DFT results

Formula, Space group, System, Functional, Formation energy from the elements [eV per atom], observed
Re3TiW6, P4/mmm, -, DFT (r2SCAN), -0.13, -
PtSe3Sn, Pnma, -, r²SCAN+rVV10, -0.42, -
Mg2SnO4 (magnesium orthostannate), Cmmm, -, r²SCAN+rVV10, -2.45, -
YAlSi2, Cmcm, -, r²SCAN+rVV10, -0.42, -
IrSiV6, P-4m2, -, DFT (r2SCAN), -0.53, -
Na2Li2NbO4, P2/c, -, DFT (r2SCAN), -2.22, -
InNaSb4, C2/c, -, r²SCAN+rVV10, -0.18, -
Sc2ZnB6, Pmma, -, DFT (r2SCAN), -0.55, -
Cr3Cu6Mo4O24Rh, C2/c, -, DFT (r2SCAN), -1.65, -
MnCN2 (manganese carbodiimide), R-3m, -, DFT (r2SCAN), -0.30, -
LaPdSb, P63mc, -, DFT (r2SCAN), -1.27, -
CaTiV2O8, P21/m, -, DFT (r2SCAN), -2.91, -
WTe7O24, P-1, -, DFT (r2SCAN), -1.09, -
As3Bi4Te, Pm, -, r²SCAN+rVV10, -0.02, -
zinc blende scandium phosphide, -, -, r²SCANh, -1.19, "ScP (Fm-3m): formation enthalpy = -343 kJ/mol, or -1.78 eV/atom (298 K, Knudsen effusion at 1767-2209 K)"
B2CdMg2, R-3m, -, r²SCAN+rVV10, -0.12, -
Al3GaMgTc, P6322, -, DFT (r2SCAN), -0.24, -
AlO(OH) (aluminium oxyhydroxide), R3m, -, DFT (r2SCAN), -2.48, Al2O3(H2O) (α-Al2O3·H2O): formation enthalpy = -471.8 kcal/mol (298.16 K)
BeSiSe3, Cmc21, no spin, r²SCAN+rVV10, -0.58, -
TaW6, R-3m, -, r²SCAN+D4, -0.06, -
BiCs2LiO3, Pnma, -, hybrid DFT (HSE06), -1.37, -
Hf4N4Sc, I4/m, -, DFT (r2SCAN), -1.75, -
CaPb4Te5, I4/mmm, -, r²SCAN+rVV10, -0.77, -
Hg2S4Tl2Zn, C2/c, -, r²SCAN+rVV10, -0.44, -
Bi2ILaTe4, P63mc, -, optB86b-vdW, -0.65, -
CaO6Pt3, C2/m, -, DFT (r2SCAN), -1.02, -
LiSc3Tc16Zr4, P3m1, -, DFT (r2SCAN), -0.27, -
AuLi2TaTe4, P-42m, -, DFT (r2SCAN), -0.62, -
CuInSeS, Pmm2, -, DFT (r2SCAN), -0.59, -
Ba2SiO4 (barium orthosilicate), I-43d, -, r²SCAN0, -2.89, Ba2SiO4 (Pnma): formation enthalpy = -2284.9 kJ/mol (298 K)
K2Zn3Sn2Sb6, I-4, -, DFT (r2SCAN), -0.23, -
ZnPtF6, R-3, -, DFT (r2SCAN), -1.96, -